We ran DFT-PBEsol on In2Ga2AlN5 (Imm2) (+1% biaxial strain in the (001) plane) and found that its lattice constant a is 3.316 Å, its lattice constant b is 16.62 Å, its lattice constant c is 4.632 Å, its density is 6.063 g/cm³, its mean distance to the nearest neighbour is 1.973 Å and its shortest distance from Al to its first shell of neighbours is 1.902 Å.
We ran DFT (r2SCAN) on SMoO6 (P4212) and found that its formation energy is -1.11 eV per atom.
When HfTe2 (Fd-3m) is calculated with DFT (r2SCAN) (remark: without LO-TO splitting), the highest zone-center phonon frequency is 170 cm⁻¹.
When Hf2TiGeO8 (P2/m) is calculated with hybrid DFT (HSE06), the theoretical band gap is 3.75 eV.
We ran DFT-PBE on ordered In1.5Ga0.5O3 (R3) (biaxially strained by +2.4% in the (0001) plane) and found that its energy relative to the unstrained cell is 13.93 meV/atom and its mean in-plane stress, positive in tension is 7.334 GPa.
We ran DFT-PBE on IrRu2Ni (P-6m2) and found that its formation energy is 0.07 eV per atom.
We ran SevenNet-l3i5+D3(BJ) (machine-learned potential) on Pb2TiSnO6 (P4/mmm) and found that its elastic constant C44 is 79.30 GPa.
When Mg8S7Se (P3m1) (-0.5% uniaxial strain along [0001]) is calculated with DFT-PBEsol, the lattice constant a is 4.031 Å, the lattice constant c is 26.06 Å, the density is 2.255 g/cm³, the mean distance to the nearest neighbour is 2.449 Å, the shortest distance from S to its first shell of neighbours is 2.437 Å and the longest distance from S to its first shell of neighbours is 2.454 Å.
We ran PBE+D3(BJ) on In4S3Te3 (C2/m) and found that its density is 5.763 g/cm³, its mean distance to the nearest neighbour is 2.683 Å, its lattice constant a is 19.38 Å, its lattice constant b is 3.978 Å, its lattice constant c is 7.057 Å and its β of the conventional cell is 96.24 °.
We ran r²SCAN+SOC on delta′-niobium mononitride (P63/mmc) and found that its density of states within about 0.2 eV of the Fermi level is 0.177 states/eV per atom and its mean Fermi velocity is 4.532 10⁵ m/s.
When cesium fluoride (P63/mmc) is calculated with DFT (r2SCAN), the volume is 32.8 Å³ per atom. Experimentally, CsF (Fm-3m) has a volume of 27.11 Å³/atom (diffraction).
We ran PBE+D3(BJ) on a sheet of GaTe (-0.75% biaxial strain in its plane) (remark: without LO-TO splitting) and found that its highest zone-center phonon frequency is 284 cm⁻¹.
We ran SevenNet-l3i5 (machine-learned potential) on ordered Zr0.75Ti0.25O2 (I-42m) (biaxially strained by -2% in the (110) plane) and found that its energy relative to the unstrained cell is 2.768 meV/atom and its mean in-plane stress, positive in tension is -2.443 GPa.
When a sheet of BiTeI (+0.75% biaxial strain in its plane) is calculated with PBEsol+D3 (remark: doubtful), the electron affinity is 4.12 eV.
When Al3P2As (P3m1) (biaxially strained by +0.75% in the (10-10) plane) is calculated with PET-MAD-S 1.6 (machine-learned potential), the volume is 21.5 Å³ per atom.
When InGa5As2N8 (P-42m) is calculated with MACE-MPA-0 (machine-learned potential), the volume is 13.4 Å³ per atom.
We ran DFT-PBEsol on V (Im-3m) and found that its lattice constant a is 2.959 Å, its density is 6.532 g/cm³, its mean distance to the nearest neighbour is 2.562 Å, its shortest distance from V to its first shell of neighbours is 2.562 Å and its longest distance from V to its first shell of neighbours is 2.562 Å. As measured, V (Im-3m) has a = 3.026 Å and a density of 6.11 g/cm³ (cubic, 298 K).
When MnFeAs (P-62m) (-0.75% biaxial strain in the (10-10) plane) is calculated with DFT-PBE, the volume is 12.9 Å³ per atom. In the lab, unstrained MnFeAs (P-62m) shows a volume of 13.38 Å³/atom (diffraction).
When ordered CrP0.5As0.5 (P-6m2) (external pressure of 4.5 GPa) is calculated with optB88-vdW, the theoretical band gap is 0.00 eV.
We ran LAK on ordered Sn0.125Ge0.75Si0.125 (Cm) (biaxially strained by -3% in the (001) plane) and found that its density of states within about 0.2 eV of the Fermi level is 0.010 states/eV per atom.
When a sheet of BiSb5Se3Te6 is calculated with DFT-PBEsol, the hole mass (harmonic mean over directions) is 0.387 m_e.
When ordered Cd0.4Hg0.6Se0.4Te0.6 (Cm) is calculated with DFT-PBE, the volume is 33.9 Å³ per atom.
We ran DFT (r2SCAN) on ordered Al0.5Ga0.5N (P3m1) (remark: without LO-TO splitting) and found that its highest zone-center phonon frequency is 720 cm⁻¹.
When ordered Ta0.5Nb0.5MoC (P3m1) (P3m1-type order, 30% pairs of dissimilar atoms) is calculated with DFT-PBE, the density of states within about 0.4 eV of the Fermi level is 0.383 states/eV per atom.